Bi6O12Te (space group R-3, #148) by r²SCAN+D3(BJ)-ATM => formation energy per atom -1.31 eV atom⁻¹
Cu2MgSe4Si (space group Pmn21, #31), Se-site O (site 3 of 3), 1 in 16 by HSEsol => calculated largest Eg near the Fermi energy 1.932 eV, calculated energy of the lowest unoccupied state relative to the highest occupied state 1.932 eV
In3Se4 (space group R-3m, #166), In-site Pd (3-fold site), 1 in 12 by TM => DOS within ~0.4 eV of EF 0.213 states/eV per atom
AsGaIn7Sb7 (space group Cm, #8), Sb-site Te (site 1 of 7), 1 in 21 by r2SCAN (remark: doubtful) => substitutional energy -0.06 eV
Cr3Si-type PtTa3, neutral O at an interstitial site, 32-atom cell, Ta-rich by HSE06 (remark: doubtful: it includes the strain energy of another functional's geometry) => energy of formation -2.25 eV
CrFe3Nb2 (space group R-3m, #166), neutral Cr vacancy, 24-atom cell, from the pure elements by r2SCAN (remark: doubtful: the cells may be in different spin or electronic states, so their differences needn't come from the stated change) => energy of formation -1.25 eV
Ni3PtAg2Cu2Al8 (space group Fmm2) by EAM (force field) => volume 14.9 A^3/atom
Rh5V (space group Cmmm, #65), (010) surface plane, 11.2 Å film by v2-sregTM => E_vac − EF 4.75 eV
NbO4Ti (space group Pmma, #51), (100) surface plane, 3.9 Å film by LDA (remark: doubtful: it includes the strain energy of another functional's geometry) => surface formation energy 0.61 J m-2
Al2Au2Sr, (100)-cut slab, about 9 Å thick (on the ordered crystal's own axes), with Ge for the outermost Al by HSE06 (remark: doubtful) => DOS within ~0.2 eV of EF 0.406 states/eV per atom
HBiSe2O6 (space group Cmc21), sheet, 2 layers by HLE16 (remark: doubtful) => VBM depth below vacuum 7.50 eV
FePtSc2 (space group Fm-3m, #225), Fe-site Al, 1 in 8 by PBEsol => a 6.367 Å, average distance from the dopant site to its 8 nearest neighbors 2.843 Å, ΔV/V (per-atom volumes) 1.972 %
orthorhombic germanium selenide by r²SCAN+rVV10 => volume 23.7 A^3/atom; vs expt.: volume = 22.91 Å³/atom (diffraction)
radium oxide (RaO), (11-20)-cut slab, about 12 Å thick, with Sr for the outermost Ra by r2SCAN => conduction band minimum below the vacuum level 0.66 eV
MoO8VW2, (010)-cut slab, about 10 Å thick (on the ordered crystal's own axes), with S for the outermost O by PBEsol (remark: doubtful: the cells may be in different spin or electronic states, so their differences needn't come from the stated change) => DOS within ~0.2 eV of EF 0.500 states/eV per atom, DOS spin polarization near EF 3.26 %, maximum site-projected spin moment 0.921 μ_B
AtBrGe (space group P3m1, #156), neutral At vacancy, 27-atom cell by r2SCAN (remark: doubtful: the moment doesn't fit the electron count, so bands are partly filled on this k-mesh) => net magnetic moment of the simulation cell (spin only) 0.750 μ_B, maximum site-projected spin moment 0.090 μ_B
fergusonite yttrium niobate by DD-RSH-CAM => calculated largest Eg near the Fermi energy 6.282 eV, calculated energy of the lowest unoccupied state relative to the highest occupied state 6.282 eV; vs expt.: optical gap = 4.3 eV (luminescence excitation spectrum)
Al4LaSc (space group C2/m, #12) by HSE06 => DOS within ~0.4 eV of EF 0.452 states/eV per atom
MnO6PbPo (space group P312, #149), neutral Pb self-interstitial, 27-atom cell by sX-LDA (remark: doubtful) => calculated largest Eg near the Fermi energy 0.204 eV
MgHf4InC2 (space group P-6m2) by HISS => DOS within ~0.4 eV of EF 0.315 states/eV per atom
CuIr2Zn5 (space group I4/mmm, #139), Zn-site Ag (next to 2 Cu, 4 Ir and 6 Zn), 1 in 20 by PBEsol => DOS within ~0.4 eV of EF 0.331 states/eV per atom
Al2InIr3 (space group P4/mmm, #123) by r2SCAN => a 2.985 Å, c-axis length 9.799 Å
Cd4MnS4Se (space group I-4), (100) surface, 9.2 Å film by r2SCAN => maximum site-projected spin moment 4.282 μ_B
Nb2Si6W (space group C222, #21), neutral Nb vacancy, 36-atom cell by r²SCAN+SOC => DOS within ~0.4 eV of EF 0.270 states/eV per atom
Lu4O9Sr3 (space group R3, #146), Lu-site Zr (site 3 of 4), 1 in 8 by r²SCAN+rVV10 => net magnetic moment of the simulation cell (spin only) 1 μ_B, maximum site-projected spin moment 0.062 μ_B
RhSi2 (space group Cmce) by r²SCAN+D3(BJ) (remark: doubtful) => DOS within ~0.4 eV of EF 0.298 states/eV per atom
Cu6NiPt5 (space group Immm, #71), (001) surface plane, 5.7 Å film by r2SCAN => E_vac − EF 5.20 eV
C2CoSc (space group P4/nmm, #129) by LDA (remark: doubtful: it includes the strain energy of another functional's geometry) => formation energy per atom -0.47 eV atom⁻¹
FGaS, Ga-site Sn in a sheet, 1 in 12 by BLYP (remark: doubtful: it includes the strain energy of another functional's geometry) => substitutional energy 1.81 eV
Br2Cl4Cs2Sn (space group I4/mmm, #139), (100) surface plane, 11.3 Å film by HSEsol => conduction band minimum below the vacuum level 4.19 eV
Au2CaGe2 (space group I4/mmm, #139), neutral H at an interstitial site, 25-atom cell by vdW-DF => DOS within ~0.4 eV of EF 0.307 states/eV per atom
ytterbium fluoride (YbF3) (space group Pnma, #62), (010) surface plane, 16.9 Å film by PBEsol (remark: 4f levels left out) => VBM depth below vacuum 9.24 eV